crystal, space group, case, functional, remark, result, observed
In2AlN3, P3m1, -, DFT-PBEsol, -, cell length a 3.377 Å; cell length c 8.366 Å; crystal density 6.003 g/cm^3; mean nearest-neighbor separation 2.017 Å, -
LaYAl2O6, I-42m, -, SCAN, doubtful, hole eff. mass (directional harmonic avg.) 1.116 m_e, -
FeSb, P6_3/mmc, -, DFT-PBEsol, -, net magnetic moment μ 0.57 μ_B/atom, -
Cd6S3Se2Te, P4/mmm, at 2 GPa, PBE+D3(BJ), -, atomic volume 21.9 Å^3/atom, -
ZrTiS4, P-3m1, "+3% biaxial strain in the (0001) plane, other dimensions held", DFT-HSE06, "doubtful: the step to a band edge, which was taken from another method's bands, may not hold here", calculated E_g 0.96 eV, -
trigonal Te, P3121, +1% uniaxial strain along [11-20], PBE+D3(BJ), -, cell length a 4.312 Å; cell length c 5.959 Å; crystal density 6.584 g/cm^3; mean nearest-neighbor separation 2.914 Å; smallest first-neighbour distance of tellurium 2.914 Å; maximum distance from Te to its first-shell neighbors 2.917 Å, "unstrained Te (hexagonal-rhombohedral, metallic, P3121): density 6.24 g/cm³; unstrained Te (α, P3121): a = 4.45, c = 5.93 Å"
SiGe, R3m, -, AM05, -, atomic volume 21.8 Å^3/atom, -
cubic BaZrO3, Pm-3m, started as Amm2, DFT-PBE, -, formation enthalpy -3.28 eV per atom, formation enthalpy -1779.4 kJ/mol
SnMoO5, Amm2, at 5 GPa, DFT-PBEsol, -, maximum distance from Sn to its first-shell neighbors 2.137 Å; relative volume variation -2.865 %, -
orthorhombic tridymite (SiO2), C222_1, -, DFT-PBEsol, -, atomic volume 15.3 Å^3/atom, volume 15.08 Å³/atom (diffraction)
VAl3, I4/mmm, on the lattice of TiAl3, DFT-PBE, -, mean nearest-neighbor separation 2.719 Å; mean bond length between the V site and its 12 nearest neighbours 2.831 Å, -
Co2NiAl, Pmmm, on the lattice of Co2PtAl, WC, -, "near-Fermi-level density of states (DOS, window half-width ≈ 0.2 eV) 1.424 states/eV per atom; mean Fermi speed 1.874 10⁵ m/s; spin polarization ratio near the Fermi energy -72.86 %; highest spin magnetic moment among all atomic sites 1.239 μ_B", -
zinc-blende CdS, F-43m, -, GW (G0W0@PBE), -, calculated smallest valence-to-conduction band gap at the same k-point 2.180 eV, band gap 2.4 eV (sphalerite)
HfZrTi2O8, Pm, +3% uniaxial strain along [010], GLLB-SC, -, calculated smallest valence-to-conduction band gap at the same k-point 5.003 eV, -
Zn5SSe3Te, Imm2, -, DFT-PBE, doubtful, static dielectric constant 11.0, -
4H-SiC, -, -1% biaxial strain in the (11-20) plane, DFT-PBEsol, -, hole eff. mass (directional harmonic avg.) 0.639 m_e; strain-induced change in total energy 3.632 meV per atom; direction-averaged in-plane stress σ_ip (positive for tension) -5.614 GPa, "unstrained SiC (4H, P63mc): hole mass 1 m_e (300 K)"
SnTeSe, -, nanosheet, DFT-PBE, -, mean 2D Young's modulus 40.44 N/m, -
baddeleyite (ZrO2), -, -, DFT (LDA), -, calculated E_g 3.56 eV, band gap 5.3 eV
MoCo, R-3m, +0.75% biaxial strain in the (0001) plane, PET-OMat-S (machine-learned potential), -, atomic volume 13.4 Å^3/atom, -
Y2Se2Te, I-4m2, -, RPBE, -, calculated E_g 0.69 eV, -
Ag2CO3, P2_1/m, "-2.4% uniaxial strain along [010], other dimensions held", HSE06@PBE, -, calculated smallest valence-to-conduction band gap at the same k-point 2.638 eV, -
MoCu, R-3m, -, DFT-PBEsol, -, "near-Fermi-level density of states (DOS, window half-width ≈ 0.2 eV) 0.717 states/eV per atom; mean Fermi speed 5.829 10⁵ m/s; C11 290.9 GPa; C12 274.7 GPa; C13 102.9 GPa; C33 374.3 GPa", -
TiMo5N6, C2/m, -, rVV10, -, calculated E_g 0.00 eV, -
W3Mo5N8, P-6m2, at 10 GPa, TPSS, -, "near-Fermi-level density of states (DOS, window half-width ≈ 0.4 eV) 0.370 states/eV per atom", -